Calculated properties

compound  symmetry  system  functional  remark  highest Γ-point phonon frequency [cm-1]  observed
CsRbNaAlH6  F-43m  +0.5% biaxial strain in the (001) plane  r²SCAN  without LO-TO splitting  1462  -
alpha-VIr  Cmmm  -1.5% uniaxial strain along [100], other dimensions held  GGA-PBEsol  without LO-TO splitting  353  -
InAl7N5AsP2  Pm  +2% uniaxial strain along [010]  PET-OMAD-S (machine-learned potential)  without LO-TO splitting  716  -
Cd2Hg3Te5  R3m  -3% biaxial strain in the (0001) plane  GGA-PBEsol  without LO-TO splitting  159  -
ditantalum silicide  I4/mcm  +2.4% biaxial strain in the (110) plane  r²SCAN  without LO-TO splitting  422  -
NiGeO3  R3c  -  r²SCAN  not the ground state; without LO-TO splitting  731  -
C7GeSi6  I-4m2  -  GFN1-xTB (tight binding)  without LO-TO splitting  768  -
Hf4RhZn  P4/mmm  +3% biaxial strain in the (001) plane, other dimensions held  r²SCAN  without LO-TO splitting  165  -
C3Ga2Hf5  R-3m  at 12 GPa  GGA-PBEsol  without LO-TO splitting  667  -
ScGa3Al4N8  P3m1  -  PET-MAD-S 1.6 (machine-learned potential)  without LO-TO splitting  837  -
Au2Cu  C2/m  -  SevenNet-l3i5 (machine-learned potential)  without LO-TO splitting  159  -
K2O4RbRe  I-4  +1.6% biaxial strain in the (001) plane, other dimensions held  GGA-PBEsol  without LO-TO splitting  842  -
Fe2CoNi3  P2/m  -  PET-OMat-S (machine-learned potential)  without LO-TO splitting  282  -
HgPb3S2Se2  Pmm2  -  PET-OMAD-S (machine-learned potential)  without LO-TO splitting  190  -
CsS2Sc  P63/mmc  -3% uniaxial strain along [1-100]  MACE-MPA-0+D3(BJ) (machine-learned potential)  without LO-TO splitting  386  -
orthorhombic germanium selenide  -  -1.5% biaxial strain in the (001) plane, other dimensions held  rVV10  without LO-TO splitting  212  unstrained GeSe (gamma, hexagonal layered, P63mc): highest zone-centre phonon 269 cm⁻¹ (Raman spectroscopy)